Q: What does SevenNet-0 (machine-learned potential) give for monoclinic YSc₂In₂N₅ (Cm) (-1% isotropic strain within the (001) plane)?
A: The volume is 12.7 Å³/atom.

Q: What does PBE+D3 give for tetragonal SbI₂ (I4/mmm)?
A: The volume is 33.9 Å³/atom.

Q: What does PET-OMat-S (machine-learned potential) give for ilmenite-type zinc metastannate (+1% isotropic strain within the (0001) plane)?
A: The volume is 12.1 Å³/atom.

Q: What does SevenNet-0 (machine-learned potential) give for tetragonal Ca₂RuSnO₆ (I4/m)?
A: The volume is 12.5 Å³/atom.

Task: estimate the PBE+D3(BJ) result for NbSnS3Se (P3m1).
Answer: volume 20.8 Å³/atom

Task: estimate the GFN1-xTB (tight binding) result for trigonal Ga₃Al₃P₅Sb (P3m1).
Answer: volume 22.6 Å³/atom

Task: estimate the PBE+D3(BJ) result for monoclinic Hf₃ZrS₅Se₃ (Pm) (uniaxially strained by +3% along [100]).
Answer: volume 23.0 Å³/atom

Task: estimate the r2SCAN+SOC result for tetragonal lanthanum aluminum germanide (I4₁md).
Answer: volume 23.6 Å³/atom
In experiments on it, the volume is 23.23 Å³/atom (diffraction).

Q: What does PET-OMAD-S (machine-learned potential) give for Y6ScGaN8 (C2/m)?
A: The volume is 13.3 Å³/atom.

Task: estimate the DFT (r2SCAN) result for monoclinic TlTi₅S₈ (C2/m) (+2.4% isotropic strain within the (001) plane).
Answer: volume 19.3 Å³/atom

Task: estimate the DFT (PBE) result for tetragonal HfNi₂Si₂ (I4/mmm) (+1.2% isotropic strain within the (001) plane).
Answer: volume 13.8 Å³/atom

Q: What does DFT (PBE) give for trigonal MgZnO₂ (P3m1) (P3m1 ordering, 33% unlike pairs)?
A: The volume is 12.3 Å³/atom.

Q: What does PET-MAD-S 1.6+D3(BJ) (machine-learned potential) give for orthorhombic SnSi₂O₆ (C222)?
A: The volume is 16.1 Å³/atom.

Q: What does PET-MAD-S 1.6 (machine-learned potential) give for orthorhombic TiWO₅ (Amm2)?
A: The volume is 12.9 Å³/atom.

Q: What does DFT (PBE) give for TiAlAs (Fdd2)?
A: The volume is 16.0 Å³/atom.

Task: estimate the MACE-MPA-0 (machine-learned potential) result for trigonal AsGaN₂ (P3m1).
Answer: volume 15.6 Å³/atom